PbSiGe2 (P-4m2, tetragonal)
functional: GGA-PBE
volumetric mass density: 5.842 g/cm³
avg. NN distance rNN: 2.548 Å
a-axis lattice constant: 4.209 Å
lattice parameter c: 6.106 Å
average Pb-site bond length (4 nearest neighbors): 2.718 Å

Pb2SiGe3 (Cm, monoclinic)
functional: GGA-PBEsol
volumetric mass density: 6.596 g/cm³
avg. NN distance rNN: 2.524 Å
a-axis lattice constant: 14.17 Å
cell length b: 4.269 Å
lattice parameter c: 6.079 Å
conventional-cell β: 115.3 deg

NbSnS4 (C2/m, monoclinic)
functional: rev-vdW-DF2
volumetric mass density: 4.354 g/cm³
avg. NN distance rNN: 2.500 Å
a-axis lattice constant: 13.00 Å
cell length b: 3.541 Å
lattice parameter c: 6.485 Å
conventional-cell β: 119.7 deg

HfSiSe (P4/nmm)
functional: PBE+D3(BJ)
volumetric mass density: 8.968 g/cm³
avg. NN distance rNN: 2.660 Å
a-axis lattice constant: 3.571 Å
lattice parameter c: 8.294 Å
average Se-site bond length (4 nearest neighbors): 2.727 Å
observed: density = 8.65 g/cm³ (tetragonal, X-ray density), a = 3.63, c = 8.32 Å

InGaAlSb3 (Cm)
functional: GGA-PBEsol
volumetric mass density: 5.197 g/cm³
avg. NN distance rNN: 2.680 Å
a-axis lattice constant: 14.68 Å
cell length b: 4.431 Å
lattice parameter c: 6.263 Å
conventional-cell β: 115.2 deg

MoIr (R-3m, rhombohedral)
functional: r²SCAN
volumetric mass density: 16.09 g/cm³
avg. NN distance rNN: 2.747 Å
a-axis lattice constant: 2.747 Å
lattice parameter c: 13.65 Å
minimum distance from Ir to any other atom: 2.747 Å

Ir2Pt3PdSi3 (Amm2, orthorhombic)
functional: GGA-PBEsol
volumetric mass density: 15.10 g/cm³
avg. NN distance rNN: 2.373 Å
a-axis lattice constant: 3.711 Å
cell length b: 11.43 Å
lattice parameter c: 6.017 Å
average Ir-site bond length (11 nearest neighbors): 2.764 Å

TaSiC2 (R3m, rhombohedral)
functional: GGA-PBE
volumetric mass density: 7.796 g/cm³
avg. NN distance rNN: 1.968 Å
a-axis lattice constant: 3.210 Å
lattice parameter c: 16.68 Å
average Ta-site bond length (4 nearest neighbors): 2.086 Å

sodium thallide (NaTl) (Fd-3m, cubic)
functional: GGA-PBE
volumetric mass density: 6.680 g/cm³
avg. NN distance rNN: 3.324 Å
a-axis lattice constant: 7.675 Å
average Tl-site bond length (8 nearest neighbors): 3.324 Å
observed: a = 7.49 Å (NaTl type)

B2 RuZr (Pm-3m)
functional: GGA-PBEsol
volumetric mass density: 9.456 g/cm³
avg. NN distance rNN: 2.799 Å
a-axis lattice constant: 3.232 Å
average Zr-site bond length (8 nearest neighbors): 2.799 Å
observed: a = 3.253 Å (diffraction)

PtCoSi4 (R-3m, rhombohedral)
functional: GGA-PBE
volumetric mass density: 6.999 g/cm³
avg. NN distance rNN: 2.340 Å
a-axis lattice constant: 3.903 Å
lattice parameter c: 19.77 Å
average Pt-site bond length (8 nearest neighbors): 2.498 Å

IrV3O6 (R3m, rhombohedral)
functional: GGA-PBE
volumetric mass density: 3.475 g/cm³
avg. NN distance rNN: 1.760 Å
a-axis lattice constant: 6.063 Å